DFT results

According to MACE-MPA-0 (machine-learned potential), the Cs2In2As2O (110) surface (space group C2/m, No. 12) (12.1 Å thick film) has a γ_surf of 0.34 J/m^2. According to DFT-PBEsol, the V-Pd-Ni-Ag compound V6Pd3NiAg2 (space group C2/m, No. 12) has a formation enthalpy of 0.01 eV per atom. At the WC level, K2NaGa3Te6 (potassium sodium gallium telluride) (space group C2/m, No. 12) (remark: doubtful: the cell and its end members may not have kept one structure) shows a mixing energy relative to NaGaTe2 and KGaTe2 in the R-3m structure of 4.746 meV atom⁻¹. According to BEEF-vdW, Pb at the Ga position (Pb_Ga) (8-fold site) in La-Y-Pt-Ga compound La2YPt4Ga3 (space group C222, No. 21) (substituted fraction x = 1/9) has a N(E) within ~0.4 eV of E_F of 0.652 states/eV per atom. According to vdW-DF3-opt1, Sn at the Zn position (Sn_Zn) (site 2 of 2) in 4H-zinc monosulfide (substituted fraction x = 1/16) (remark: doubtful: it includes the strain energy of another functional's geometry) has a substitutional energy of 2.27 eV. According to r²SCAN+D3(BJ), Ag2CdSiSeTe3 (space group Cm, No. 8) (remark: doubtful) has a hole effective mass m_h* harmonically averaged over directions of 0.538 m_0. According to DFT-PBEsol, TaO (space group Pm-3m) has a volume per atom of 12.3 Å^3/atom. When TaO (Fm-3m) is measured, the volume is 10.81 Å³/atom (diffraction). At the PET-OMAD-S+D3(BJ) (machine-learned potential) level, ordered K0.5Na0.5AgI2 (space group I222, No. 23) shows a volume per atom of 32.5 Å^3/atom.